DFT results

- hexagonal tungsten mononitride (P-6m2): DFT (LDA) average DOS within approximately ±0.2 eV of the Fermi level 0.477 states/eV per atom, average Fermi velocity 7.483 10⁵ m/s, Hill shear modulus 191.6 GPa, aggregate Young's modulus Y (VRH) 499.8 GPa, c11 717.0 GPa, c12 215.4 GPa [experiment: WN (phase not stated): Young's modulus = 390 GPa (single crystal)]
- InGaPSb (P3m1), +1% biaxial strain in the (0001) plane: DFT-PBE calculated band-gap energy 0.00 eV
- trigonal Si5Sn (P3m1): GFN1-xTB (tight binding) compression modulus 76 GPa
- orthorhombic Ag2Cl3Cs (Cmcm): DFT-r2SCAN calculated lowest direct bandgap 2.808 eV
- orthorhombic C3Si2 (Imma), under 6 GPa: DFT-PBEsol (remark: doubtful: the k-mesh, or the interpolation on it, may be too coarse) average DOS within approximately ±0.2 eV of the Fermi level 0.236 states/eV per atom
- monoclinic Ba2BiO6Ta: MACE-MPA-0 (machine-learned potential) average volume per atom 16.3 Å³ per atom
- tetragonal K3O8Ta (I-42m), (001) plane strained biaxially by -1.5%: DFT-r2SCAN a 6.703 Å, cell parameter along the c axis 7.852 Å, density 4.012 g/cm³, avg. NN distance rNN 1.826 Å, shortest K nearest-neighbour distance 2.629 Å, distance from potassium to the furthest atom in its first coordination sphere 2.786 Å [experiment: unstrained K3O8Ta (I-42m): a = 6.8 Å (powder X-ray diffraction)]
- trigonal BiO6SbSr (P312): DFT-r2SCAN calculated band-gap energy 2.29 eV
- cubic MoTa (Pm-3m), strained +1.8% in shear between [001] and [110]: PET-OMat-S (machine-learned potential) strain energy Es 0.690 meV per atom, shear stress 0.758 GPa
- trigonal Al2As2GaP (P3m1), (0001) plane strained biaxially by -1%: DFT-PBEsol wavenumber of the lowest-lying optical phonon at the Brillouin zone centre (negative if imaginary) 60.19 1/cm, orientationally averaged electronic relative permittivity εr,∞ 10.13, n∞ (orientational average) 3.184
- hexagonal Na6S4Zn (P63mc): DFT-PBEsol ΔEf -1.07 eV per atom
- trigonal GeS4Sn (P-3m1): DFT (LDA) hole eff. mass (directional harmonic avg.) 0.658 m_e